Simulation summary

- LaYSeS [R3m]: r²SCAN real dielectric function ε1(633 nm) -4.0, imaginary part of the dielectric function at 633 nm 3.4
- NiCs2O2 [I4/mmm]: r²SCAN+U+rVV10 ΔHf -1.26 eV atom⁻¹
- Li5Pt2Si [P-4m2]: r²SCAN Pt 5d partial density of states at the Fermi level per eV per Pt atom 0.21, Si 3p partial density of states at the Fermi level per eV per Si atom 0.67
- NaIO3 [P63]: r²SCAN volume 16.6 Å³ per atom [measured: NaIO3 (Pna21): volume 14.94 Å³/atom (diffraction)]
- Zn2AuIr [P4/mmm]: r²SCAN bare Drude plasma energy 5.88 eV, smallest principal value of unscreened ħω_p 5.43 eV, position of the lowest plasmon resonance 16.21 eV, Q_LSP (−ε′/ε″) at 633 nm 0.53, solar absorptance at zero transmittance 37 %, light transmittance τv of a 10 nm layer 28 %
- C13H19NO2 [P-1]: r²SCAN+rVV10 shifted to the HSE06 gap direct absorption onset at α = 1 μm⁻¹ 4.43 eV, computed E_onset − Eg 0.07 eV, direct absorption onset at α = 10 μm⁻¹ 5.06 eV, α_dir(589 nm) 0.00 per μm, theoretical maximum power conversion efficiency of a 0.5 μm thick solar cell from direct absorption 0.0 %
- ZnLaGe [P63/mmc]: r²SCAN avg. Bader charge (La) 1.48 e, avg. Bader charge (Zn) -0.29 e, avg. Bader charge (Ge) -1.19 e
- AlMn2Ag2S6 [C2/m]: r²SCAN EFG Vzz (Ag) -5.92 ×10²¹ V/m², EFG asymmetry parameter η at the Ag site 0.39, EFG Vzz (Mn) 0.49 ×10²¹ V/m², EFG asymmetry parameter η at the Mn site 0.27, abs(CQ) for Mn 3.87 MHz, highest nuclear quadrupole resonance frequency of manganese 1.15 MHz